K2MgGeSe4 in I-42m, +2.4% biaxial strain in the (110) plane by HSE06 => theoretical minimum direct energy gap 2.970 eV
ordered Cs1.5Li1.5As in R-3m, rhombohedral by GW (G₀W₀@PBEsol) => theoretical minimum direct energy gap 2.261 eV
Fr2CaH4 in I4/mmm, tetragonal by WC => theoretical minimum direct energy gap 2.535 eV
Ag3NbS4 in P-43m, cubic by DD-r2SCANH => theoretical minimum direct energy gap 3.582 eV
wurtzite BP in P63mc, +0.8% uniaxial strain along [11-20] by LDA => theoretical minimum direct energy gap 2.619 eV [measured: BP (F-43m): smallest direct gap = 4.25 eV (film, photo- and electroreflectance)]
rhombohedral BaBiO3 in R-3, +2.25% biaxial strain in the (11-20) plane by HSE03 (remark: doubtful: the cells may differ in a second way, such as a distortion that only some of them made, so their differences needn't come from the stated change) => theoretical minimum direct energy gap 1.603 eV
Bi4Se3O4 in Amm2, -1.2% biaxial strain in the (010) plane by r2SCAN => theoretical minimum direct energy gap 1.355 eV
Cu2CdSiSe4 in Pmn21, +1% uniaxial strain along [100] by PBEsol => theoretical minimum direct energy gap 0.373 eV
SnPb3F4Br4 in Cm, -1.6% uniaxial strain along [010] by DD-RSH-CAM+SOC => theoretical minimum direct energy gap 3.472 eV
Cs3Bi2Br9 in P-3m1, -3% biaxial strain in the (0001) plane by rev-vdW-DF2 => theoretical minimum direct energy gap 2.504 eV [measured: unstrained Cs3Bi2Br9 (P-3m1): optical gap = 2.66 eV (powder, diffuse reflectance)]
ZnInAsSe in R3m, rhombohedral, -0.5% biaxial strain in the (0001) plane by HSE06 => theoretical minimum direct energy gap 0.973 eV, strain energy per atom 0.593 meV per atom, ⟨σ_∥⟩ (tension positive) -0.611 GPa
Cs4SeS5 in Cm by r2SCAN => theoretical minimum direct energy gap 1.565 eV
ordered ZrS0.5Se0.5Te in R3m, rhombohedral by PBEsol => theoretical minimum direct energy gap 0.597 eV
MgAg2SiS4 in I-42m, tetragonal, at 1 GPa by r2SCAN => theoretical minimum direct energy gap 2.118 eV
HfOsIrAl in F-43m by r2SCAN => theoretical minimum direct energy gap 0.556 eV
Al2NP in Pmc2_1, orthorhombic by HSE06 => theoretical minimum direct energy gap 1.575 eV
ordered In0.5Ga0.5As0.25P0.75 in R3m, rhombohedral, at 1 GPa by HSE06 => theoretical minimum direct energy gap 0.791 eV
ordered Sc0.2In0.6Ga0.2N in R3m, rhombohedral, -1.5% biaxial strain in the (0001) plane by HISS => theoretical minimum direct energy gap 2.225 eV, strain energy per atom 6.836 meV per atom, ⟨σ_∥⟩ (tension positive) -5.261 GPa
SnHfS2Se2 in P3m1, trigonal by HSE06 => theoretical minimum direct energy gap 1.982 eV
BeCd4SeTe4 in Imm2, orthorhombic by LAK => theoretical minimum direct energy gap 1.481 eV
ordered In0.5Ga0.25Al0.25As in P-4m2, tetragonal by r2SCAN0 => theoretical minimum direct energy gap 2.037 eV
Ag2BiGaS4 in I-4, on the lattice of Ag2BiGaSe4 by HSE06 => theoretical minimum direct energy gap 2.619 eV
Lu2BiAsO8 in C2, monoclinic, -1.2% biaxial strain in the (001) plane by r2SCAN+rVV10 => theoretical minimum direct energy gap 2.029 eV
Zn4Hg2Se4TeS in Cm, monoclinic by HSE12 => theoretical minimum direct energy gap 0.990 eV, hole conductivity effective mass (directional harmonic mean) 0.286 m_e
Li4Br2IClF4 in Amm2, orthorhombic by DD-PBE0 => theoretical minimum direct energy gap 3.785 eV
LiO in P-62m, hexagonal, at 6 GPa by LAK => theoretical minimum direct energy gap 3.680 eV [measured: LiO (P63/mmc) at ambient pressure: optical gap = 3.0 eV (powder, 295 K, UV/Vis diffuse reflectance)]
ordered WS1.25Se0.75 in P3m1, trigonal, at 1 GPa by HISS+SOC => theoretical minimum direct energy gap 0.739 eV
CaMgSi in F-43m, cubic by HSE06 => theoretical minimum direct energy gap 1.708 eV [measured: CaMgSi (Pnma): band gap = 0.26 eV (photoemission)]
KNbO3 in Amm2, orthorhombic, +1.6% biaxial strain in the (010) plane by r2SCAN+D3(BJ)-ATM => theoretical minimum direct energy gap 3.287 eV
Cs3H2F in Immm, orthorhombic, +1.5% biaxial strain in the (001) plane by PBEsol+D3(BJ) => theoretical minimum direct energy gap 2.678 eV
CdO in I4/m, tetragonal, +3.6% uniaxial strain along [100], other dimensions held by DD-r2SCANH => theoretical minimum direct energy gap 2.083 eV [measured: unstrained CdO (Fm-3m): smallest direct gap = 2.3 eV (approximate)]
ordered In0.25Ga0.75As in I-42m, tetragonal, at 3 GPa by DD-PBE0 => theoretical minimum direct energy gap 0.858 eV [measured: In0.25Ga0.75As (alloy, F-43m): band gap = 1.18 eV (film, strained on GaAs, optical measurement)]